Computed values

Q: What does rVV10 give for Kr (Fm-3m) (remark: doubtful)?
A: The direction-averaged hole mass mh (harmonic mean) is 1.620 m_0.

Q: What does PBEsol give for CsGeBiCl6 (P312) (in the CsGeBiBr6 lattice)?
A: The elastic modulus C33 is 6.15 GPa, the elastic modulus C44 is 1.47 GPa, the Hill-averaged Poisson ratio is 0.381, the polycrystalline longitudinal sound velocity is 1.615 km s⁻¹, the transverse acoustic velocity vT in polycrystalline form is 0.709 km s⁻¹ and the ΘD (elastic) is 69.33 K.

Task: estimate the r²SCAN result for Al4B3As7 (R3m).
Answer: electron effective mass 0.13 m_0

Q: What does PBEsol give for SbAl4PAs4 (Imm2) (under 8 GPa pressure)?
A: The calculated bandgap is 0.00 eV.

Task: estimate the mBJ result for PdGa2F8 (C2/m) (under 4 GPa pressure).
Answer: calculated bandgap 1.67 eV

Task: estimate the HSE06 result for Ti4FeAl5 (P4/mmm).
Answer: calculated bandgap 0.00 eV

Task: estimate the rVV10 result for C8H7NO2 (P2_1).
Answer: mean atomic volume 9.5 Å³/atom
In experiments on C8H7NO2 (P21), the volume is 9.86 Å³/atom (110 K, diffraction).

Task: estimate the PBEsol result for AgGa3AsPSe2 (P1) (remark: doubtful: the gap is so narrow that the bands may be inverted).
Answer: direction-averaged hole mass mh (harmonic mean) 0.087 m_0

Task: estimate the MACE-MPA-0 (machine-learned potential) result for LaZr2Al (Cmcm) (remark: without LO-TO splitting).
Answer: top zone-centre optical mode 191 1/cm

Task: estimate the r2SCAN+D3(BJ) result for cubic PdSe2.
Answer: mean atomic volume 19.8 Å³/atom
Experiment gives PdSe2 (Pbca) a volume of 21.20 Å³/atom (diffraction).

Q: What does EAM (force field) give for AgCu3 (Pmmn) (remark: without LO-TO splitting)?
A: The top zone-centre optical mode is 242 1/cm.

Q: What does HSE06+D3 give for In7GaSe4S4 (P3m1) (uniaxial strain ∥ [0001]: +1.5%)?
A: The calculated lowest direct band-gap energy E_dir is 1.549 eV.

Task: estimate the PBEsol+DMFT result for Nb2Fe2In (P4/mbm).
Answer: highest long-lived on-site d-electron moment in the paramagnetic (PM) phase 0.368 μB, largest unscreened (instantaneous) d-shell local moment 1.799 μB and quasiparticle mass enhancement factor m*/mb 1.414

Q: What does HSE06 give for BaSrTi2O6 (P4/mmm) (biaxially strained by +1.6% in the (001) plane, cell otherwise fixed)?
A: The calculated lowest direct band-gap energy E_dir is 3.366 eV.
As measured, BaSrTi2O6 (alloy, Pm-3m) has a smallest direct gap of 3.96 eV (film, optical transmittance).

Q: What does HSE06 give for TaV3Au8 (Immm) (remark: doubtful: it includes the strain energy of another functional's geometry)?
A: The E_form is -0.06 eV/atom.

Q: What does PBEsol give for Cu2SiSTe2 (I4mm)?
A: The mean atomic volume is 20.2 Å³/atom.

Task: estimate the MGGAC result for FeN3O3Br (P63mc) (remark: doubtful).
Answer: electron effective mass 8.06 m_0

Q: What does HISS give for Fe3Mn2Pt4Au3 (P2/m)?
A: The calculated bandgap is 0.00 eV.

Q: What does r2SCAN+SOC give for TaV2Rh3Ni6 (C2/m) (+1.5% isotropic strain within the (100) plane)?
A: The N(E) within ~0.4 eV of EF is 0.886 states/eV per atom.

Q: What does MACE-MPA-0 (machine-learned potential) give for V6CrGe (Pm-3) (uniaxial strain ∥ [001]: +2.4%)?
A: The strain-induced change in total energy is 4.856 meV per atom and the applied uniaxial stress (σ > 0 for tension) is 5.073 GPa.

Q: What does PBEsol give for AgCuInGaSe4 (I-4)?
A: The mean atomic volume is 24.3 Å³/atom.

Task: estimate the r²SCAN result for C52H32N6 (P-1).
Answer: calculated bandgap 1.60 eV

Task: estimate the PBEsol+SOC result for URhAl (P-62m) (+2.25% axial strain along [0001] at fixed cross-section).
Answer: N(E) within ~0.2 eV of EF 1.704 states/eV per atom, maximum local spin moment 1.448 μB and maximum absolute m_orb over all atomic sites 1.566 μB
As measured, unstrained URhAl (ZrNiAl type, P-62m) has an ordered moment of 0.94 μB (for U, polarized neutron diffraction).

Q: What does HSE06 give for HgCd6Se5Te2 (R3m)?
A: The calculated lowest direct band-gap energy E_dir is 0.534 eV.

Task: estimate the r²SCAN result for Rb2CsNbO4 (I-42m).
Answer: electron effective mass 0.53 m_0

Q: What does r²SCAN give for Sc5Sb (Cmmm) (under 1 GPa pressure)?
A: The length of lattice vector a is 4.432 Å, the unit-cell edge length b is 14.04 Å, the c-axis length is 4.466 Å, the density is 4.141 g/cm³, the mean nearest-neighbour distance is 3.137 Å and the shortest center-to-vertex distance in the Sb coordination polyhedron is 3.146 Å.

Q: What does HSE06 give for Mn3P (I-4) (+1.6% axial strain along [001] at fixed cross-section)?
A: The N(E) within ~0.4 eV of EF is 0.336 states/eV per atom, the spin polarization near EF is -6.15 % and the maximum local spin moment is 3.313 μB.

Q: What does G0W0+BSE give for BaZrO3 (I4/mcm) (+4.5% shear deformation between [100] and [001])?
A: The reflectance R at λ = 589 nm is 14.48 % and the real refractive index (589 nm) is 2.228.

Q: What does TPSSh give for SnGe2SeTe2 (Immm)?
A: The calculated lowest direct band-gap energy E_dir is 0.466 eV.

Q: What does PET-OMat-S (machine-learned potential) give for LiNbO3-type ZnTiO3?
A: The mean atomic volume is 10.6 Å³/atom.

Task: estimate the GW (G0W0 from HSE06) result for Pb2Ga2O5 (Immm).
Answer: calculated bandgap 3.73 eV

Task: estimate the PBEsol+DMFT result for TaCoNiGa (P4/nmm).
Answer: highest long-lived on-site d-electron moment in the paramagnetic (PM) phase 0.471 μB, largest unscreened (instantaneous) d-shell local moment 1.457 μB and quasiparticle mass enhancement factor m*/mb 1.643